According to PET-OMat-S (machine-learned potential), HfWSe5 (I4mm, no. 107) has an atomic volume of 40.8 A^3/atom. According to PBEsol, TaNbO5 (C2/m, no. 12) (1.5 GPa) has a longest O–neighbour distance in the first coordination sphere of 2.159 Å and a volume strain εV of -0.679 %. In the lab, SnBr2 (Pnma) shows a density of 4.92 g/cm³ and a = 8.394, b = 4.237, c = 10.525 Å (X-ray powder diffraction, on the paper's own axes). According to rev-vdW-DF2, SnBr2 (tin dibromide) (Pnma, no. 62) has a calculated density of 5.061 g/cc, an average nearest-neighbour interatomic distance of 2.875 Å, an a-axis length of 8.215 Å, a b lattice parameter of 4.544 Å, a c-axis lattice parameter of 9.794 Å and an average distance from the Br site to its first coordination shell of 3.003 Å. According to vdW-DF-C09, B2NP (P-6m2, no. 187) has an atomic volume of 11.8 A^3/atom.